First-principles data

Task: estimate the PBE result for Ir6P (P4/mmm).
Answer: density 19.23 g/cm³, energy above competing phases 136 meV/atom, cohesive energy 6.82 eV/atom and states at Fermi level 1.01 per eV per atom

Task: estimate the r2SCAN+rVV10 result for NaN3 (Cmce).
Answer: volume 14.1 Å³ per atom

Q: What does r2SCAN give for ErPd2Si2 (I4/mmm)?
A: The volume is 16.7 Å³ per atom.
As measured, ErPd2Si2 (I4/mmm) has a volume of 16.34 Å³/atom (diffraction).

Q: What does RPBE give for the hexagonal WC(10-10) surface?
A: The adsorption energy of O by RPBE is -1.25 eV.

Q: What does PBE give for Ba2Bi (P63/mmc)?
A: The density is 6.31 g/cm³, the energy above competing phases is 114 meV/atom, the cohesive energy is 2.81 eV/atom and the states at Fermi level is 0.94 per eV per atom.

Task: estimate the r2SCAN result for β-Li3TaO4 (C2/c).
Answer: electron self-trapping energy 1.01 eV, depth of the self-trapped electron's level 2.49 eV and depth of the level of an electron self-trapped on Ta 2.49 eV

Task: estimate the r2SCAN result for the (011) surface of Ba2Pd2In (Immm).
Answer: surface energy 0.51 J/m²

Q: What does r2SCAN give for SrPtP (P-6m2)?
A: The density is 7.90 g/cm³, the energy above competing phases is 13 meV/atom, the cohesive energy is 4.86 eV/atom and the states at Fermi level is 0.38 per eV per atom.

Q: What does r2SCAN+rVV10 give for TlMgCl3 (Pnma)?
A: The calculated least direct gap is 3.68 eV.

Q: What does PBEsol give for the Ge(111) surface with 2/3 ML H and 1/3 ML SH at a strain of +1%?
A: The grafting energy is -0.118 eV per site.

Q: What does r2SCAN+rVV10 give for Pb3Cu2Si2S8 (C2)?
A: The calculated band gap is 1.35 eV.

Task: estimate the r2SCAN result for the ZrCuSiP(001) surface (P4/nmm) (remark: on the P side of (001), nearest to P).
Answer: barrier to splitting gaseous NH3 in r2SCAN 0.51 eV, barrier to splitting adsorbed NH3 in r2SCAN 1.18 eV, transition-state energy for splitting NH3 in r2SCAN 0.51 eV and energy of NH3's fragments side by side in r2SCAN -0.49 eV

Q: What does VASP (HSE06 single points, Freysoldt) give for 3-fold VO beside both dopants in (Sn, Sc) co-doped polar HfO2 with Δμ(O) = −2 eV?
A: The depth of the first electron is 3.11 eV, the optical depth of the first electron is 4.71 eV and the correlation energy U is -0.277 eV.

Q: What does PBEsol give for Br adsorbed on the Si-terminated 3C-SiC(111) surface strained by −2.4%?
A: The grafting energy is 0.372 eV per site.

Task: estimate the DFT code (PBEsol) result for InSe: monolayer InSe with 3 O and 1 Se added, structure 4066db.
Answer: energy from the start -5.93 eV

Q: What does r2SCAN+rVV10 give for CaBeGe (P4/nmm)?
A: The volume is 18.4 Å³ per atom.